Simulation summary

We ran DFT-PBE on trigonal InGa3As2Sb2 (P3m1) and found that its lowest zone-center optical phonon frequency (negative if imaginary) is 30.71 cm-1.

We ran rev-vdW-DF2 on orthorhombic SbB2N3 (Cmcm) (keeping the AlB2N3 lattice) and found that its density of states within about 0.4 eV of the Fermi energy is 0.160 states/eV per atom.

We ran DFT-PBE on ZrTiPdSi3 (Amm2) and found that its computed electronic band gap is 0.0 eV.

We ran HSEsol on Sc2O3 (R-3) and found that its computed electronic band gap is 5.9 eV. As measured, Sc2O3 (Ia-3) has a band gap of 6.3 eV.

We ran SevenNet-0 (machine-learned potential) on Co2NiSn6 (P-3m1) and found that its cell volume per atom is 20 A^3/atom.

We ran DFT-PBEsol on CdHgSeTe (P3m1) and found that its cell volume per atom is 32 A^3/atom.

We ran GW (G0W0 from PBE) on cubic CaF2 and found that its computed direct band gap is 11.30 eV. Measurements on it find a smallest direct gap of 12.1 eV (far-UV reflectance).

We ran GFN1-xTB (tight binding) on orthorhombic Co2Ni2AlSi7 (Fmm2) and found that its cell volume per atom is 15 A^3/atom.

When orthorhombic PtNiCu2Al4 (Pmm2) is calculated with DFT-PBE, the formation energy from the elements is -0.5 eV per atom.

We ran DFT-PBE on WMoN2 (Pmm2) (+0.75% uniaxial strain along [100]) and found that its density of states within about 0.2 eV of the Fermi energy is 0.538 states/eV per atom, its average Fermi velocity is 5.306 10⁵ m/s, its energy difference ΔE with respect to the unstrained lattice is 0.916 meV per atom and its σ (uniaxial, tension positive) is 3.838 GPa.

When tetragonal LaIn6 (P4/nbm) (-1.5% axial strain in the [100] direction) is calculated with PET-OMat-S (machine-learned potential), the cell volume per atom is 28 A^3/atom.

When trigonal InAlN2 (P3m1) ((0001)-plane biaxial strain: -2%) is calculated with DFT (LDA), the lowest zone-center optical phonon frequency (negative if imaginary) is 141.0 cm-1.

When monoclinic GaBAl4N6 (Cm) is calculated with DFT-PBEsol, the calculated density is 3.837 g/cm³, the average nearest-neighbor distance is 1.789 Å, the cell parameter a is 11.10 Å, the b is 3.037 Å, the unit cell dimension c is 7.246 Å and the interaxial angle β in the conventional cell is 105.0 °.

We ran DFT-PBEsol on orthorhombic FeSb2 (Pnnm) ((010)-plane biaxial strain: -1.5%) and found that its energy difference ΔE with respect to the unstrained lattice is 7.804 meV per atom and its average of the two in-plane principal stresses (tension taken as positive) is -4.487 GPa.

When trigonal InGaAlSb3 (P3m1) (+2.25% axial strain in the [1-100] direction) is calculated with PW91, the computed electronic band gap is 0.0 eV.

We ran MACE-MPA-0 (machine-learned potential) on hexagonal LiCd7 (P-6m2) and found that its incompressibility is 34 GPa.